With r2SCAN+SOC, we obtain for magnesium oxide (#136) a calculated minimum vertical band gap of 4.158 eV. When MgO (Fm-3m) is measured, the band gap is 7.8 eV.
With M11-L, we obtain for Cd5S3Te2 (I-4m2) (-0.75% uniaxial strain along [001]) a calculated minimum vertical band gap of 1.188 eV.
Calculations on LaLuTa2O8 (C2) with HSE06 yield a calculated minimum vertical band gap of 5.868 eV.
With PBEsol, we obtain for InAlWO6 (#163) a calculated minimum vertical band gap of 2.825 eV.
With r2SCAN+rVV10, we obtain for 2H-tungsten ditelluride (biaxially strained by +0.8% in the (0001) plane) a calculated minimum vertical band gap of 0.992 eV.
With TM, we obtain for GaBAs2 (#156) (remark: doubtful: the gap is so narrow that the bands may be crossed or inverted) a calculated minimum vertical band gap of 0.322 eV.
With BEEF-vdW, we obtain for LaIn2BiTe4 (P2/m) (remark: doubtful: the gap is so narrow that the bands may be crossed or inverted) a calculated minimum vertical band gap of 0.807 eV.
With r2SCAN, we obtain for Sn2Ge2SSe3 (#6) (+3% (001) biaxial strain, out-of-plane dimension fixed) a calculated minimum vertical band gap of 1.305 eV.
Calculations on C3H12GaN (#160) with DD-r2SCANH yield a calculated minimum vertical band gap of 9.184 eV.
With r2SCAN50, we obtain for AsOF (Pna21) a calculated minimum vertical band gap of 8.569 eV.
With HISS, we obtain for Na2BaSiTe4 (I-42m) (on the lattice of Na2BaSiSe4) a calculated minimum vertical band gap of 1.686 eV.
Calculations on In5NP4 (#160) (under uniaxial strain of -3% in the [0001] direction) with HISS yield a calculated minimum vertical band gap of 0.524 eV, an E_strained − E_unstrained of 9.158 meV atom⁻¹ and a uniaxial stress σ (positive in tension) of -4.257 GPa.
With r2SCAN+SOC, we obtain for Cs4KH5 (#166) a calculated minimum vertical band gap of 2.760 eV.
With DD-RSH-CAM, we obtain for tetragonal perovskite PTO (sheared by +1.5% between the [001] and [100] axes) (remark: doubtful: differences from other cells or methods may come from unequal k-meshes, smearings or other settings) a calculated minimum vertical band gap of 4.438 eV.
Calculations on CdHg2ZnTe4 (#115) (biaxially strained by +1% in the (110) plane) with GW (G₀W₀@HSE06) yield a calculated minimum vertical band gap of 0.825 eV.
With PBEsol, we obtain for GaAl3P3Sb (#8) a calculated minimum vertical band gap of 0.258 eV.
Calculations on K2Mg2PSb (#99) with TASK yield a calculated minimum vertical band gap of 2.844 eV.
With PBEsol, we obtain for MgB2C2 (Pnnm) (at 5 GPa) a calculated minimum vertical band gap of 1.696 eV.
Calculations on As3PS6 (#6) with HSE06+D3(BJ) yield a calculated minimum vertical band gap of 1.405 eV and a directionally averaged hole effective mass (harmonic mean) of 0.495 mₑ.
With RS-DDH, we obtain for Al3AsSb2 (#119) (under uniaxial strain of -1.5% in the [001] direction) a calculated minimum vertical band gap of 1.436 eV.
Calculations on Na3LiTe2 (P-4m2) with PBEsol yield a calculated minimum vertical band gap of 2.183 eV.
With PBEsol+SOC, we obtain for AgTaCl6 (R-3) (at 1 GPa) a calculated minimum vertical band gap of 1.887 eV.
With HSE06, we obtain for Cd3Zn2Se2Te3 (#160) a calculated minimum vertical band gap of 1.046 eV.
Calculations on InGaAl2Sb4 (#111) with HSE06 yield a calculated minimum vertical band gap of 1.088 eV.